First-principles data

NaBaP3O9 (P212121, orthorhombic) was studied in revTPSS, where its lattice parameter along the a axis equals 5.864 Å, its lattice parameter b equals 11.156 Å and its length of lattice vector c equals 12.410 Å. Experimentally, it has a = 5.785, b = 11.055, c = 12.278 Å (diffraction, on the paper's own axes).

CsCuS6 (P-1, triclinic) was studied in DFT (PBE), where its ΔHf equals -0.33 eV per atom.

titanium(III) oxychloride (TiOCl) (Pmmn, orthorhombic) was studied in HSE06+D3, where its ΔHf equals -2.61 eV per atom. When it is measured, the formation enthalpy is -761.5 kJ/mol (FeOCl type, 298 K).

PdPb2 (I4/mcm) was studied in vdW-DF2, where its lattice parameter along the a axis equals 7.321 Å and its length of lattice vector c equals 6.199 Å. When it is measured, a = 6.835, c = 5.821 Å (Fe2B type).

Within vdW-DF3-opt2, NaCl-type cesium fluoride is found to have a lattice parameter along the a axis of 5.972 Å. When CsF (Fm-3m) is measured, a = 6.01 Å (rock-salt, 298 K).

Within GLLB-SC, NaInTe2 (I4/mcm, tetragonal) (lattice parameters and atomic positions from r2SCAN+rVV10) is found to have a calculated Eg^dir of 1.63 eV.

Within HSE06+D3, delafossite CoPdO2 (R-3m) is found to have a second-order elastic constant C33 of 688 GPa, a second-order elastic constant C44 of 65.5 GPa and a second-order elastic constant C66 of 118 GPa.

barium zinc fluoride (BaZnF4) (Cmc21, orthorhombic) was studied in HSEsol, where its second-order elastic constant C33 equals 87.4 GPa, its second-order elastic constant C44 equals 20.9 GPa and its second-order elastic constant C66 equals 29.9 GPa.

NiSO4 (Cmcm) was studied in PET-OMATPES (a learned potential that was trained on r2SCAN), at its own relaxed structure and not DFT's, where its volume per atom equals 10.5 Å^3/atom. Measurements on it find a volume of 10.68 Å³/atom (diffraction).

Within r2SCAN meta-GGA, cubic pyrochlore silver antimonate is found to have a lattice parameter along the a axis of 10.271 Å. Experimentally, it has a = 10.25 Å.

Within r2SCAN meta-GGA, barium copper sulfur fluoride (BaCuSF) (P4/nmm, tetragonal) is found to have a ΔHf of -2.26 eV per atom.

Cd4As2Br3 (Pa-3) was studied in HSE06+D3, where its ΔHf equals -0.54 eV per atom.

Within r2SCAN+rVV10, hcp Tb (P63/mmc) is found to have a volume per atom of 32.3 Å^3/atom. Experiment gives Tb (P63/mmc) a volume of 32.13 Å³/atom (diffraction).

Within BLYP, cubic silicon nitride is found to have a ΔHf of -0.71 eV per atom. Experimentally, it has a formation enthalpy of -776 kJ/mol (powder, oxide melt drop solution calorimetry).

CsSc(SeO3)2 (Pnma, orthorhombic) was studied in r2SCAN meta-GGA, where its lattice parameter along the a axis equals 17.629 Å, its lattice parameter b equals 5.629 Å and its length of lattice vector c equals 7.015 Å. Experiment gives it a = 17.48, b = 5.604, c = 6.992 Å (298 K, diffraction, on the paper's own axes).

Within B3LYP, Li2MoO3(TeO3) (P21/c, monoclinic) is found to have a calculated Eg^dir of 4.74 eV.

Within HSE06 hybrid DFT, Ag5SbS4 (Cmc21) is found to have a calculated band-gap energy of 1.56 eV. As measured, it has a band gap of 1.6 eV (stephanite).

cubic perovskite strontium germanate was studied in vdW-DF3-opt2, where its volume per atom equals 11.2 Å^3/atom. In the lab, SrGeO3 (C2/c) shows a volume of 15.91 Å³/atom (293 K, diffraction).

Within BEEF-vdW, BN (F-43m) is found to have a TO phonon frequency at Γ of 1021 cm⁻¹. When it is measured, the zone-centre TO phonon is 1056 cm⁻¹ (cubic, polycrystal, 300 K, Raman).

diamond-cubic germanium (Fd-3m, cubic) was studied in optB88-vdW, where its lattice parameter along the a axis equals 5.750 Å. Measurements on it find a = 5.65 Å (single crystal, 300 K).

lithium hexafluorozirconate (Li2ZrF6) (P-31m, trigonal) was studied in B3LYP (remark: without LO-TO splitting), where its highest-frequency Γ mode without LO–TO splitting equals 570 cm⁻¹.

W10O29 (P2/m, monoclinic) was studied in r2SCAN+D4, where its spin magnetic moment of W equals 0.00 μ_B.

Within r2SCANh, cotunnite-type PbBr2 (Pnma) is found to have a ΔHf of -1.08 eV per atom. In experiments on PbBr2 (Pnma), the formation enthalpy is -278.7 kJ/mol, or -0.9628 eV/atom (orthorhombic, 298 K).

Fe2MnSi (Fm-3m, cubic) was studied in r2SCAN+D4, where its ΔHf equals -0.21 eV per atom.